{"compound": "W3VS4Se4", "space_group": "P-6m2", "method": "DFT (PBE)", "remark": "doubtful: it includes the strain energy of another functional's geometry", "formation energy per atom [eV/atom]": -0.67}
{"compound": "L12 Pt₃Zn", "method": "PW91", "formation energy per atom [eV/atom]": -0.31}
{"compound": "Ge4Sn", "space_group": "C2/m", "method": "DFT (PBEsol)", "formation energy per atom [eV/atom]": 0.03}
{"compound": "Ti₄VC₅", "space_group": "#166", "method": "DFT (PBE)", "formation energy per atom [eV/atom]": -0.82}
{"compound": "Pb₃O₂Se", "space_group": "#139", "method": "DFT (PBEsol)", "formation energy per atom [eV/atom]": -0.59}
{"compound": "NiFe", "space_group": "#221", "method": "PET-OMat-S (machine-learned potential)", "formation energy per atom [eV/atom]": 0.08}
{"compound": "RuPdNi₂Ge₄", "space_group": "#6", "method": "DFT (PBE)", "remark": "doubtful: it includes the strain energy of another functional's geometry", "formation energy per atom [eV/atom]": -0.29}
{"compound": "ordered CdS₀.₅Se₀.₅", "space_group": "#156", "method": "DFT (PBE)", "formation energy per atom [eV/atom]": -0.62}
{"compound": "ordered AgBiS₁.₅Te₁.₅", "space_group": "#8", "method": "DFT (PBE)", "formation energy per atom [eV/atom]": -0.03}
{"compound": "CsPbI₂Br", "space_group": "#47", "system": "started as P21/m", "method": "DFT (PBEsol)", "formation energy per atom [eV/atom]": -1.23}
{"compound": "CdSnO₂", "space_group": "#99", "method": "DFT (LDA)", "formation energy per atom [eV/atom]": -1.19}
{"compound": "Si₃V₂CN₄", "space_group": "#166", "method": "DFT (LDA)", "formation energy per atom [eV/atom]": -0.65}
{"compound": "Pb3ZrTi2O9", "space_group": "Cmmm", "method": "DFT (PBEsol)", "formation energy per atom [eV/atom]": -2.41}
{"compound": "Au3In4Sn2", "space_group": "P-3m1", "system": "P-3m1 order with 67% unlike pairs", "method": "DFT (LDA)", "remark": "doubtful: it includes the strain energy of another functional's geometry", "formation energy per atom [eV/atom]": -0.22}
{"compound": "Ba₂AlTaSe₆", "space_group": "#123", "method": "PET-OMat-S (machine-learned potential)", "formation energy per atom [eV/atom]": -1.16}
{"compound": "WSiO₄", "space_group": "#216", "method": "LAK", "remark": "doubtful: it includes the strain energy of another functional's geometry", "formation energy per atom [eV/atom]": -1.98}
{"compound": "WMo₂CrN₄", "space_group": "#164", "method": "DFT (LDA)", "formation energy per atom [eV/atom]": -0.79}
{"compound": "Na5Cl3Br2", "space_group": "Immm", "method": "optB88-vdW", "formation energy per atom [eV/atom]": -2.06}
{"compound": "In₂AlAs₂Sb", "space_group": "#44", "method": "r²SCAN+rVV10", "formation energy per atom [eV/atom]": -0.32}
{"compound": "Si4C3Ge", "space_group": "P-4m2", "method": "DFT (r2SCAN)", "formation energy per atom [eV/atom]": 0.04}
{"compound": "RhCuAl₄", "space_group": "#123", "method": "MACE-MPA-0 (machine-learned potential)", "formation energy per atom [eV/atom]": -0.39}
{"compound": "Ga8P7As", "space_group": "R3", "method": "DFT (PBEsol)", "formation energy per atom [eV/atom]": -0.25}
{"compound": "SrFe₂Bi₂", "space_group": "#139", "method": "SevenNet-0 (machine-learned potential)", "formation energy per atom [eV/atom]": -0.04}
{"compound": "LaYGa2O6", "space_group": "I-42m", "method": "DFT (PBEsol)", "formation energy per atom [eV/atom]": -2.77}
{"compound": "LuAlO3", "space_group": "I4/mcm", "method": "DFT (PBE)", "formation energy per atom [eV/atom]": -3.25}
{"compound": "Sc₅TiN₆", "space_group": "#164", "method": "DFT (PBEsol)", "formation energy per atom [eV/atom]": -2.09}
{"compound": "BaPbHf2O6", "space_group": "I4mm", "method": "DFT (r2SCAN)", "formation energy per atom [eV/atom]": -3.20}
{"compound": "10H-ZnS", "space_group": "#186", "system": "started as P63mc", "method": "DFT (LDA)", "formation energy per atom [eV/atom]": -0.91, "measured": "ZnS (sphalerite, F-43m): formation enthalpy = -206 kJ/mol, or -1.068 eV/atom (298 K)"}
{"compound": "ScNbO₄", "space_group": "#115", "method": "SevenNet-0 (machine-learned potential)", "formation energy per atom [eV/atom]": -2.90}
{"compound": "SnSi₂Ge₃", "space_group": "#119", "method": "DFT (LDA)", "formation energy per atom [eV/atom]": 0.06}
{"compound": "Rb₂SiF₆", "space_group": "#225", "method": "SevenNet-0 (machine-learned potential)", "formation energy per atom [eV/atom]": -3.13, "measured": "formation enthalpy = -2912 kJ/mol (298.15 K, National Bureau of Standards evaluated thermochemical data)"}
{"compound": "Co₂Ni₂Mn", "space_group": "#166", "method": "DFT (PBEsol)", "formation energy per atom [eV/atom]": 0.03}